Computed values

Formula  Symmetry  Case  measured  Method  Remark  Result
1T-SnSe₂  -  -  volume = 25.73 Å³/atom (diffraction)  PBE+D3(BJ)  -  V/N 25.6 Å^3/atom
YCl₃  P6₃/m  -  -  DFT (PBEsol)  -  low-frequency dielectric constant 9.1
WMoS₃Se  Cm  -  -  DFT (PBEsol)  doubtful: it includes the strain energy of another functional's geometry  heat of formation -0.88 eV atom⁻¹
ilmenite CdSnO3  R-3  (0001) surface, 4.9 Å film  -  DFT-LDA  -  γ_surf 0.73 J/m^2
ordered Sn₀.₄Ge₀.₂Si₀.₄  Imm2  -  -  r²SCAN+SOC  doubtful: it includes the strain energy of another functional's geometry  heat of formation 0.14 eV atom⁻¹
SiGe₂N₄  P2₁/m  -  -  DFT (PBE)  -  crystallographic density Dx 4.537 g/cm^3; mean nearest-neighbour distance 1.789 Å; unit cell dimension a 7.944 Å; unit-cell parameter b 3.047 Å; unit cell dimension c 7.975 Å; β (conventional cell) 119.6 degrees
M'-LuTaO₄  P2/c  -  -  DFT (r2SCAN)  doubtful: it includes the strain energy of another functional's geometry  heat of formation -3.55 eV atom⁻¹
LiAgF₂  Pmn2₁  (100) facet, 6.3 Å thin film  -  DFT (PBE)  -  mean nearest-neighbour distance 1.915 Å; film thickness measured between the outermost atomic centers 5.113 Å; closest atom–atom distance 1.793 Å
orthorhombic W₂C  -  neutral O interstitial (Oᵢ), 24 atoms/cell  -  DFT (r2SCAN)  -  mean density of states in a window of roughly ±0.4 eV centred on EF 0.433 states/eV per atom
ordered In₀.₅Ga₀.₅Se  -  two-dimensional structure  -  PBE+D3(BJ)  -  conduction band minimum below the vacuum level 4.14 eV
BeCu3O4  P3m1  N substituting for O (site 1 of 4), 6.25% N  -  DFT (PBEsol)  -  unit cell dimension a 2.932 Å; unit cell dimension c 10.52 Å; ⟨d⟩ from the doped site to its 4 NNs 1.778 Å; relative change in volume per atom 0.491 %
MnAs  Pnma  -  MnAs (P63/mmc): band gap = 0 eV (a metal, no gap)  AM05  -  computed VBM–CBM gap 0.00 eV
β-Si₃N₄  -  In substitutional on Si (In(Si)), 1/12 substitution  -  DFT (PBEsol)  doubtful  total magnetization of the cell 0.323 μB; largest on-site spin moment 0.112 μB
GeSb2Te4  R3m  sheet, 1 layer  -  hybrid DFT (HSE06)  -  computed minimum direct band gap 0.716 eV
Pb₃S₂Se  P3̄m1  As substitutional on Se (As(Se)), 1/4 substitution  -  DFT-LDA  doubtful  substitutional energy 1.43 eV
AlN  -  (112̄0) facet, 6.2 Å thin film  bulk AlN (wurtzite, P63mc): band gap = 6.2 eV (298 K)  HSE06@PBE  -  computed VBM–CBM gap 4.09 eV